DFT results

Task: estimate the PET-OMat-S (machine-learned potential) result for LaGa2 in P6/mmm.
Answer: formation energy -0.7 eV/atom
In experiments on LaGa2 (P6/mmm), the formation enthalpy is -207.6 kJ/mol, or -0.7172 eV/atom (298 K, direct synthesis calorimetry).

Q: What does PBEsol give for Ga2CuCo in #225?
A: The formation energy is -0.1 eV/atom.

Task: estimate the SevenNet-l3i5 (machine-learned potential) result for IrO2 in P42/mnm.
Answer: formation energy -0.8 eV/atom
Experiment gives it a formation enthalpy of -242 kJ/mol, or -0.836 eV/atom (tetragonal).

Task: estimate the PBEsol result for NbTaP2 in #123.
Answer: formation energy -0.6 eV/atom

Task: estimate the MACE-MPA-0 (machine-learned potential) result for Pd2YSi2 in #139.
Answer: formation energy -1.0 eV/atom

Q: What does PBEsol give for VLuSe4 in #141?
A: The formation energy is -0.9 eV/atom.

Q: What does AM05 give for L21 AlCu2Zr?
A: The formation energy is -0.4 eV/atom.

Q: What does PET-MAD-S 1.6 (machine-learned potential) give for Ti2HfCN2 in #156?
A: The formation energy is -1.7 eV/atom.